Q: What does r2SCAN give for orthorhombic iron nickel boride FeNi<sub>3</sub>B<sub>2</sub> in Fmm2, orthorhombic (remark: not the ground state)?
A: The net spin moment is 0.50 μB per atom.

Task: estimate the HSEsol result for tetragonal iron monoxide in I-4m2, tetragonal (at 6 GPa).
Answer: net spin moment 0.00 μB per atom

Task: estimate the PBE result for double perovskite La<sub>2</sub>CrFeO<sub>6</sub> in R-3, rhombohedral (remark: not the ground state).
Answer: net spin moment 0.76 μB per atom

Q: What does RPBE give for Ca2CuFeO4 in P4/mmm (+3.6% biaxial strain in the (001) plane, other dimensions held)?
A: The net spin moment is 0.45 μB per atom.

Task: estimate the r2SCAN result for Sr5V2Cr3O14 in P1.
Answer: net spin moment 0.08 μB per atom

Task: estimate the r2SCAN result for cubic intermetallic ThFe<sub>2</sub> in Fd-3m, cubic (at 3 GPa).
Answer: net spin moment 1.22 μB per atom

Q: What does r2SCAN give for CdMnTe2 in I-42d?
A: The net spin moment is 0.00 μB per atom.

Task: estimate the optB88-vdW result for Mn2Fe2N in Cmmm (-2.25% uniaxial strain along [001]).
Answer: net spin moment 1.08 μB per atom

Task: estimate the r2SCAN result for KMn11O17 in R3m.
Answer: net spin moment 1.52 μB per atom

Q: What does r2SCAN give for orthorhombic barium lanthanum nickel oxide Ba<sub>2</sub>LaNi<sub>3</sub>O<sub>7</sub> in Pmmm, orthorhombic?
A: The net spin moment is 0.38 μB per atom.

Q: What does HSE06 give for La2CoSnO6 in Fm-3m (at 5 GPa)?
A: The net spin moment is 0.10 μB per atom.

Task: estimate the HSEsol result for orthorhombic lanthanum iron oxide La<sub>2</sub>FeO<sub>4</sub> in Fmmm, orthorhombic (remark: not the ground state).
Answer: net spin moment 0.00 μB per atom

Q: What does PBEsol give for orthorhombic intermetallic MnFeCoPt in Amm2, orthorhombic?
A: The net spin moment is 2.21 μB per atom.

Task: estimate the PBEsol result for cubic copper dioxide in Fd-3m, cubic.
Answer: net spin moment 0.00 μB per atom

Task: estimate the PBE result for cubic tantalum manganese aluminum boride Ta<sub>3</sub>MnAl<sub>2</sub>B in Fd-3m, cubic.
Answer: net spin moment 0.12 μB per atom

Task: estimate the PBE result for alpha-FeSO4 in Cmcm (-1.2% uniaxial strain along [100]).
Answer: net spin moment 0.67 μB per atom

Task: estimate the rev-vdW-DF2 result for MnNiP2S6 in C2 (+1.2% biaxial strain in the (001) plane).
Answer: net spin moment 0.30 μB per atom

Q: What does PBE+U give for pyrochlore Lu<sub>2</sub>V<sub>2</sub>O<sub>7</sub> in Fd-3m, cubic?
A: The net spin moment is 0.18 μB per atom.
In the lab, it shows a net moment of 0.176 μB/atom (at 5 K, by magnetisation measurements, on a polycrystal).

Q: What does r2SCAN give for LiNbO3-type InFeO<sub>3</sub> (+2% biaxial strain in the (11-20) plane, other dimensions held) (remark: not the ground state)?
A: The net spin moment is 1.00 μB per atom.

Q: What does PW91 give for cubic intermetallic TmYAg<sub>2</sub> in Fm-3m, cubic (+1.5% biaxial strain in the (111) plane, other dimensions held)?
A: The net spin moment is 0.32 μB per atom.

Q: What does r2SCAN give for monoclinic intermetallic RuCoNi<sub>2</sub> in Cc, monoclinic (-2.4% uniaxial strain along [100])?
A: The net spin moment is 1.00 μB per atom.

Task: estimate the PBEsol result for orthorhombic tungsten vanadium oxide WVO<sub>4</sub> in Cmmm, orthorhombic (spins alternating (001) planes).
Answer: net spin moment 0.00 μB per atom

Task: estimate the PBE result for MnFePtNi in Pmmm (remark: not the ground state).
Answer: net spin moment 1.39 μB per atom

Q: What does PBE give for tetragonal intermetallic Fe<sub>2</sub>CoPd in P4/mmm, tetragonal (-0.5% biaxial strain in the (001) plane)?
A: The net spin moment is 1.90 μB per atom.

Q: What does PBEsol give for tetragonal intermetallic CoFePt<sub>3</sub>Ni<sub>3</sub> in P-4m2, tetragonal?
A: The net spin moment is 1.04 μB per atom.

Q: What does PBEsol give for tetragonal intermetallic Mn<sub>3</sub>Co<sub>3</sub>Pt<sub>2</sub> in P4mm, tetragonal (-1% biaxial strain in the (001) plane) (remark: not the ground state)?
A: The net spin moment is 2.01 μB per atom.

Q: What does LDA give for orthorhombic chromium rhenium cobalt phosphide CrReCo<sub>2</sub>P<sub>2</sub> in Pmn2<sub>1</sub>, orthorhombic?
A: The net spin moment is 0.35 μB per atom.

Task: estimate the PBE result for trigonal MnAs<sub>2</sub>O<sub>6</sub> in P-31m, trigonal (-2.4% uniaxial strain along [11-20]).
Answer: net spin moment 0.56 μB per atom

Task: estimate the vdW-DF-cx result for Co3NiGe2 in Pm (+3% shear strain between [100] and [010]).
Answer: net spin moment 0.18 μB per atom

Q: What does LDA give for MoFeGa2Ge2 in P-4m2?
A: The net spin moment is 0.33 μB per atom.

Task: estimate the PBE result for tetragonal intermetallic Fe<sub>6</sub>PtNi in P4/mmm, tetragonal (-1.5% uniaxial strain along [100]).
Answer: net spin moment 2.16 μB per atom

Q: What does r2SCAN give for rhombohedral cobalt vanadium oxide Co<sub>6</sub>VO<sub>8</sub> in R-3m, rhombohedral?
A: The net spin moment is 0.07 μB per atom.